hexagonal Al2ZnSnO6 (P-6m2, hexagonal) / MACE-MPA-0 (machine-learned potential) / lowest zone-center optical phonon frequency (negative if imaginary): -95.47 cm⁻¹
cubic elemental chromium (Cr) (Fm-3m, cubic) / PET-OMat-S (machine-learned potential) / E − E_bcc: 388.1 meV atom⁻¹
tetragonal NaMnAs (P4/nmm, tetragonal) / PET-OMat-S (machine-learned potential) / volume: 19 Å³/atom [observed: volume 20.87 Å³/atom (diffraction)]
trigonal AuCuIn2Sn4 (P-3m1, trigonal), -0.8% isotropic strain within the (10-10) plane / PET-OMat-S (machine-learned potential) / volume: 26 Å³/atom
SnGeO2 (Cm) / rev-vdW-DF2 / hole conductivity effective mass (directional harmonic mean): 1.089 m₀
trigonal Si2CGe (P3m1, trigonal), at 16 GPa / GFN1-xTB (tight binding) / electronic density of states near the Fermi level (within about 0.4 eV): 0.254 states/eV per atom
orthorhombic ordered Mg0.75Zn0.25O (Cmmm, orthorhombic) / PBEsol+D3(BJ) (remark: without LO-TO splitting) / top zone-centre optical mode: 570 cm⁻¹
orthorhombic CoFe (Imma, orthorhombic), starting from the Imma phase / DFT (PBE) / volume: 11 Å³/atom [observed: CoFe (Pm-3m): volume 11.66 Å³/atom (diffraction)]
monoclinic magnesium zirconium trioxide (MgZrO3) (Cm, monoclinic) / rigid-ion Morse (force field) / volume: 12 Å³/atom
monoclinic In3TeSeS (Cm, monoclinic), -1% isotropic strain within the (100) plane / PET-MAD-S 1.6+D3(BJ) (machine-learned potential) / volume: 30 Å³/atom
BaPbO3 (Imma), +1% uniaxial strain along [100], other dimensions held / r2SCAN meta-GGA / lowest zone-center optical phonon frequency (negative if imaginary): 54.01 cm⁻¹
orthorhombic Ba2FeVO6 (Pmm2, orthorhombic), -1.5% isotropic strain within the (100) plane / DFT (PBEsol) (remark: doubtful) / strain energy E_s: 2.466 meV atom⁻¹
Sr2PtSO6 (I4/m) / DFT (PBE) / hole conductivity effective mass (directional harmonic mean): 1.741 m₀
thiospinel ZnCo2S4, -1.2% isotropic strain within the (110) plane / PET-OMAD-S (machine-learned potential) / strain energy E_s: 2.683 meV atom⁻¹ / mean in-plane normal stress in the tension-positive convention: -2.458 GPa
rhombohedral WCo3Si4 (R3, rhombohedral) / DFT (PBEsol) / formation energy from the elements: -0.5 eV/atom
2H-copper(I) gallium oxide (P63/mmc, hexagonal), +3% isotropic strain within the (0001) plane / DFT (PBEsol) / perpendicular strain ε_⊥ along the (0001) normal: -1.298 %
rhombohedral Pb2HfTiO6 (R3m, rhombohedral) / rSCAN (remark: doubtful: it includes the strain energy of another functional's geometry) / structural energy difference relative to the Amm2 form: -1.67 meV atom⁻¹
Ge2Al2S5, two-dimensional crystal / DFT (PBE) / CBM depth below vacuum: 5.3 eV
rutile titanium(IV) oxide (P42/mnm, tetragonal), under biaxial strain of +1.5% in the (001) plane, other dimensions fixed / r2SCAN meta-GGA / strain energy E_s: 6.265 meV atom⁻¹ / mean in-plane normal stress in the tension-positive convention: 6.671 GPa
3C-carborundum / DFT (PBEsol) / calculated band-gap energy: 1.2 eV [observed: band gap 2.3 eV]
orthorhombic V2Fe2Nb2Sn5 (Ibam, orthorhombic) / DFT (PBE) / a-axis length: 8.497 Å / b-axis lattice constant: 17.47 Å / lattice constant c: 5.353 Å
monoclinic CdZnNb2S7 (C2, monoclinic), +1.5% isotropic strain within the (001) plane / DFT (PBEsol) / longest S bond length in the first coordination shell: 2.607 Å / perpendicular strain ε_⊥ along the (001) normal: -1.530 %
monoclinic ordered Sc0.25Al0.75N (Cm, monoclinic) / DFT (PBE) / hole conductivity effective mass (directional harmonic mean): 2.987 m₀
CuAsO2 (P4mm) / DFT (PBEsol) / volume: 12 Å³/atom